Computed values

Measurements on TiCr2 (P63/mmc) find a volume of 14.05 Å³/atom (diffraction). TiCr2 (space group Fd-3m) was studied in r2SCAN meta-GGA, where its cell volume per atom equals 13.2 A^3/atom.
The (110) surface of Rb2NaFeF6 (space group Fm-3m) was studied in r2SCAN+U, where its surface energy σ equals 0.51 J/m^2.
Within DFT (PBEsol), the (10-11) surface of NiAs-type VP (space group P63/mmc) is found to have a work function φ of 4.01 eV.
Within r2SCAN meta-GGA, SrV2O6 (space group Pnma) is found to have a separation between the self-trapped electron level and the bottom of the conduction band of 1.32 eV, a stabilization energy due to electron self-trapping of 0.57 eV and a small electron polaron binding energy on a metal or metalloid site of 0.57 eV.
ScTe2 (space group P-3m1) was studied in r2SCAN+rVV10, where its cell volume per atom equals 30.2 A^3/atom.
Within r2SCAN meta-GGA, the (210) surface of half-Heusler MgCuSb (space group F-43m) is found to have a surface energy σ of 0.88 J/m^2.
GdMg2Sn (space group P4/mmm) was studied in r2SCAN meta-GGA, where its maximum local moment m_max equals 7.29 Bohr magnetons, its saturation magnetic polarisation J_s equals 0.00 T, its absolute spin polarisation at the Fermi level equals 0.00 % and its ferromagnetic stabilization energy relative to the lowest competing magnetic order equals -46 meV per magnetic atom.
ThTaN3 (space group Pnma) was studied in r2SCAN meta-GGA, where its heat of formation equals -1.71 eV atom⁻¹.